DFT results

1. LaCuAl3 [I4mm]: DFT (PBE) lattice constant a 4.304 Å, lattice constant c 10.69 Å, density 4.753 g/cm³, mean distance to the nearest neighbour 2.609 Å, shortest distance between two atoms 2.436 Å
2. NiPdSi$_2$ [Pmn2$_1$, no. 31]: SevenNet-l3i5 (machine-learned potential) energy of formation -0.49 eV/atom
3. CuGaI$_4$ [I$\bar{4}$, no. 82], substitutional tin on the gallium site, 1 in 5: DFT (PBEsol) net spin moment of the cell 1 μB, largest spin moment on one atom 0.150 μB
4. Al$_4$N$_3$P [P3m1, no. 156], substitutional germanium on the phosphorus site, 1 in 4: DFT (PBEsol) substitution energy 1.27 eV
5. In (indium) [Cmce, no. 64], (0 0 1) surface, 10.1 Å film: PBE+D3(BJ) work function 3.83 eV; vs experiment: In (I4/mmm): work function = 4.12 eV
6. ordered Sc$_{0.5}$In$_{0.5}$N [P3m1, no. 156]: DFT (PBEsol) hole mass (harmonic mean over directions) 0.568 m_e, shear modulus (Hill average) 37.59 GPa, Young's modulus (Hill average) 101.5 GPa, elastic constant C11 227.3 GPa, elastic constant C12 136.9 GPa, elastic constant C13 114.9 GPa
7. TiVMnFe [P4mm]: DFT (PBEsol) volume 11.9 Å³/atom
8. monoclinic silver telluride (0 1 0) surface, 8.8 Å film: r2SCAN+D4 calculated band gap 0.16 eV; vs experiment: bulk Ag2Te (P21/c): band gap = 0.06 eV
9. BrCl$_2$Li$_3$ [Immm, no. 71]: DFT (PBEsol) mean electronic relative permittivity 3.244, long-wavelength refractive index (mean over directions) 1.801
10. Hf3ZrO8 [I-42m]: SevenNet-0 (machine-learned potential) energy of mixing from HfO2 and ZrO2 in the P42/nmc structure -0.701 meV/atom
11. wurtzite gallium arsenide (11$\bar{2}$0) surface [P6$_3$mc, no. 186], 8.0 Å film: vdW-DF-C09 ionization energy 5.18 eV; vs experiment: GaAs (F-43m): ionisation energy = 5.47 eV (vacuum-cleaved surface)
12. TiTaAl4 [Amm2], (010) surface, 7.8 Å film: DFT (PBE) work function 4.06 eV